Y$_2$Cu$_2$O$_2$TeSe (space group P4mm) by DFT-r2SCAN -> volume 17 Å^3/atom
SrAu$_9$Al$_2$ (space group I4$_1$/amd) by DFT-r2SCAN -> volume 19 Å^3/atom
Ba3Sr3Ca2 (space group Immm) by DFT-r2SCAN -> volume 57 Å^3/atom
TiPd$_3$Al$_2$ (space group P4/mmm) by DFT-r2SCAN -> volume 15 Å^3/atom
CrMnFeGe (space group Imm2) by DFT-r2SCAN -> volume 13 Å^3/atom
Sr$_2$CuSn$_6$ (space group Amm2) by DFT-r2SCAN -> volume 28 Å^3/atom
C$_9$H$_{16}$DyNaO$_9$ (space group P$\bar{1}$) by r2SCAN+rVV10 -> volume 9 Å^3/atom
Ta$_2$Ru$_5$Si (space group Pbam) by DFT-r2SCAN -> volume 14 Å^3/atom
Cu$_7$Ag (space group Fm$\bar{3}$m) by DFT-r2SCAN -> volume 12 Å^3/atom
CsRb$_2$CrO$_4$ (space group I$\bar{4}$2m) by r2SCAN+U -> volume 21 Å^3/atom
Mg$_2$GeTe$_4$ (space group Pnma) by r2SCAN+rVV10 -> volume 30 Å^3/atom
AgTe (space group C2/m) by r2SCAN+rVV10 -> volume 25 Å^3/atom [measured: AgTe (Pnma): volume 25.74 Å³/atom (diffraction)]
TiAg$_2$ (space group P4/nmm) by DFT-r2SCAN -> volume 17 Å^3/atom
SrMg$_3$Pt$_2$ (space group C2/m) by DFT-r2SCAN -> volume 22 Å^3/atom
Ni$_4$AuGa$_3$ (space group P4/mmm) by DFT-r2SCAN -> volume 12 Å^3/atom
AgFeCl$_5$ (space group C2/c) by r2SCAN+U+rVV10 -> volume 26 Å^3/atom